spinel MnCr2O4: calculated and measured properties

Volume. Calculations give 10.63 Å³/atom with r²SCAN, 11.35 Å³/atom with SevenNet-0 (machine-learned potential), 11.37 Å³/atom with MACE-MPA-0 (machine-learned potential), 10.67 Å³/atom with HSE, 10.69 Å³/atom with r²SCAN+U+rVV10, 10.78 Å³/atom with r²SCAN+U, 10.35 Å³/atom with GGA-PBEsol, 11.39 Å³/atom with PET-OMat-S (machine-learned potential), 10.75 Å³/atom with GGA-PBE, 11 Å³/atom with rigid-ion Morse (force field) and 10.54 Å³/atom with r²SCAN+rVV10. In the lab it is 10.72 Å³/atom (diffraction).

Net moment. Calculations give 0.142 μB/atom with LDA, 0.143 μB/atom with r²SCAN+rVV10, 0.143 μB/atom with GGA-PBE, 0.143 μB/atom with HSE, 0.142 μB/atom with rSCAN, 0.143 μB/atom with MS2, 0.143 μB/atom with HSEsol, 0.143 μB/atom with r²SCAN+U+rVV10, 0.286 μB/atom with r²SCAN, 0.145 μB/atom with revTPSS, 0.143 μB/atom with GGA-PBEsol and 0.143 μB/atom with r²SCAN+U. Measurements give 0.171 μB (saturation moment per atom, spinel, net moment below Curie temperature, conical spiral structure), 0.166 μB (saturation moment per atom, spinel), 0.1714 μB (saturation moment per atom, net low-temperature moment based on neutron diffraction) and 0.157 μB/atom (roughly, in a non-collinear spiral order, at 5 K, from magnetisation curves, on a powder).

Bulk modulus. Calculations give 189 GPa with r²SCAN, 187 GPa with r²SCAN+U, 194 GPa with r²SCAN+rVV10 and 192 GPa with r²SCAN+U+rVV10. Measurements give 212 GPa (powder, 300 K, synchrotron XRD in helium-loaded diamond-anvil cell) and 199.2 GPa (powder, synchrotron XRD in diamond-anvil cell to 9 GPa).

Lattice constant a. Calculations give 8.431 Å with r²SCAN, 8.46 Å with GGA-PBE and 8.337 Å with GGA-PBEsol. Experiment gives 8.45 Å (H1_1 (spinel type), diffraction).

Density. Calculations give 5.01 g/cm³ with r²SCAN+rVV10, 4.95 g/cm³ with r²SCAN+U+rVV10, 4.96 g/cm³ with HSE, 4.891 g/cm³ with GGA-PBE, 4.91 g/cm³ with r²SCAN+U, 4.97 g/cm³ with r²SCAN and 5.11 g/cm³ with GGA-PBEsol. Measurements give 4.9 g/cm³ (spinel, X-ray density), 4.97 g/cm³ (spinel), 4.952 g/cm³ (spinel, X-ray) and 4.951 g/cm³ (spinel, X-ray density).

Band gap. Calculations give 1.22 eV with GGA-PBE, 3.61 eV with HSEsol, 1.28 eV with revTPSS, 2.01 eV with r²SCAN+rVV10, 2.82 eV with r²SCAN+U+rVV10, 3.62 eV with GW (G0W0 from r²SCAN), 3.43 eV with r²SCANh, 2.84 eV with r²SCAN+U, 0.91 eV with GGA-PBEsol, 0.62 eV with LDA, 2.20 eV with r²SCAN, 1.73 eV with MS2, 3.64 eV with G0W0 from r²SCAN and 3.82 eV with HSE. Experiment gives 2.5 eV (single crystal, 10 K, optical conductivity onset from reflectivity).